First-principles data

In3Al3AsSb5 [P3m1] / rev-vdW-DF2 / volume 32.2 Å³ per atom
rhombohedral bismuth telluride [R-3m] / WC (remark: doubtful: it includes the strain energy of another functional's geometry) / energy of formation 0.01 eV per atom [experimental value: formation enthalpy = -18.7 kcal/mol (rhombohedral, 298 K)]
MnFeSSe, two-dimensional structure, ΔL/L_0 = +2.4% along the in-plane direction orthogonal to a shortest lattice vector, other dimensions clamped / HSEsol (remark: doubtful) / largest spin moment on one atom 3.912 μB
bismuth oxyselenide [I4/mmm], uniaxially strained by -1.5% along [001] / PBEsol / volume 18.6 Å³ per atom [experimental value: unstrained Bi2O2Se (I4/mmm): volume = 18.49 Å³/atom (diffraction)]
ZrTi2PdSi4 [Pm], +1.5% biaxial strain parallel to (010) / revPBE / density of states within about 0.2 eV of the Fermi level 0.659 states/eV per atom
zinc oxide [R-3m], lattice parameters set to NiO values / LDA (remark: doubtful) / hole mass (harmonic mean over directions) 0.685 m_e [experimental value: unstrained ZnO (wurtzite, P63mc): hole mass = 0.59 m_e (single value)]
lanthanum zirconate pyrochlore, uniaxially strained by -1.6% along [001] / LDA / hole mass (harmonic mean over directions) 0.805 m_e
In6GaNAs6 [R3m] / PET-OMat-S (machine-learned potential) (remark: without LO-TO splitting) / top optical phonon 480 cm⁻¹
NbMoCu6 [P-6m2], external pressure of 4 GPa / PET-MAD-S 1.6 (machine-learned potential) / volume 12.7 Å³ per atom
CsKClI [R3m] / PBE / volume 45.1 Å³ per atom
berlinite aluminum phosphate [P3121], +1% biaxial strain parallel to (0001) / PBE (remark: doubtful) / hole mass (harmonic mean over directions) 3.853 m_e
VNbC2 [Imma] / WC / density of states within about 0.4 eV of the Fermi level 0.481 states/eV per atom
LaBiGa2O6 [R32] / PBE / energy of formation -2.03 eV per atom
Ce3InO [Pm-3m] / HSEsol / net moment 0.67 μB per atom
B2 AlCo [Pm-3m] / PET-OMat-S (machine-learned potential) / longitudinal speed of sound in a polycrystal 7.117 km/s / transverse speed of sound in a polycrystal 4.067 km/s / elastic Debye temperature 594.5 K [experimental value: Debye temperature = 630 K (calorimetric, adiabatic low-temperature calorimetry)]
CSiO4 [P321] / LDA / hole mass (harmonic mean over directions) 1.473 m_e